| crystal | symmetry | case | lab value | functional | remark | result |
|---|---|---|---|---|---|---|
| M'-LuTaO4 | P2/c | - | - | HSE06@PBE | - | computed min. direct gap 6.361 eV |
| trigonal SnCSi2Se8 | P3m1, trigonal | - | - | SevenNet-l3i5 (machine-learned potential) | without LO-TO splitting | ω_max(Γ) 563 cm^-1 |
| orthorhombic Pb3Si5Ge8 | Pmm2, orthorhombic | on the lattice of Sn3Si5Ge8 | - | PBE | - | mean nearest-neighbour (NN) spacing 2.482 angstrom; average of the 4 shortest interatomic distances from the Pb site 2.670 angstrom |
| orthorhombic Mo2WN3 | Cmc21, orthorhombic | at 7.5 GPa | - | r2SCAN | - | mean atomic volume 9.9 Å³ per atom |
| rhombohedral Ga2In2As3F3 | R3, rhombohedral | on the lattice of In2Ga2P3F3 | - | r2SCAN | - | electronic DOS in a window of about ±0.2 eV centered on the Fermi energy 0.195 states/eV per atom |
| tetragonal niobium nitride | I41md, tetragonal | +1% biaxial strain in the (100) plane | unstrained NbN (Fm-3m): volume = 10.57 Å³/atom (diffraction) | PET-OMat-S (machine-learned potential) | - | mean atomic volume 11.3 Å³ per atom |
| orthorhombic Rb2GeSnIBr5 | Pmmm, orthorhombic | - | - | revPBE+D3(BJ) | - | mean atomic volume 37.4 Å³ per atom |
| Fe2AsBr | P-6m2 | at 15 GPa | - | PBE | - | electronic DOS in a window of about ±0.2 eV centered on the Fermi energy 0.898 states/eV per atom; avg. Fermi velocity vF 1.850 10⁵ m/s; spin polarisation near the Fermi level -44.90 %; highest spin moment of any atom 1.496 μ_B |
| GeS | P63mc | - | - | rev-vdW-DF2 | - | structural energy difference relative to the Cmcm form 164.8 meV per atom |
| rhombohedral CoRh | R-3m, rhombohedral | at 12 GPa | - | PBEsol | - | relative volume change -4.815 % |
| Ag2MgHgAs2S6 | P1 | -0.75% uniaxial strain along [100] | - | r2SCAN | - | length of lattice vector a 6.505 angstrom; length of lattice vector b 6.578 angstrom; unit-cell parameter c 7.778 angstrom; mass per unit volume 4.885 g/cm3; mean nearest-neighbour (NN) spacing 2.347 angstrom; minimum first-shell distance around S 2.239 angstrom |
| trigonal AlB3N2P2 | P3m1, trigonal | - | - | GFN1-xTB (tight binding) | - | mean atomic volume 12.0 Å³ per atom |
| rhombohedral V5C2N3 | R-3m, rhombohedral | on the lattice of Nb5C2N3 | - | PBE | - | magnetization M 0.42 μ_B/atom |
| Ga4TeSe2S | P3m1 | -4.5% biaxial strain in the (0001) plane, other dimensions held | - | PET-MAD-S 1.6+D3(BJ) (machine-learned potential) | without LO-TO splitting | ω_max(Γ) 355 cm^-1 |
| Ga2S2Te | I41md | at 4 GPa | - | PET-OMat-S+D3(BJ) (machine-learned potential) | - | mean atomic volume 22.4 Å³ per atom |
| PbSi4Ge5 | R3m | - | - | TPSS | doubtful: it includes the strain energy of another functional's geometry | formation energy per atom 0.16 eV/atom |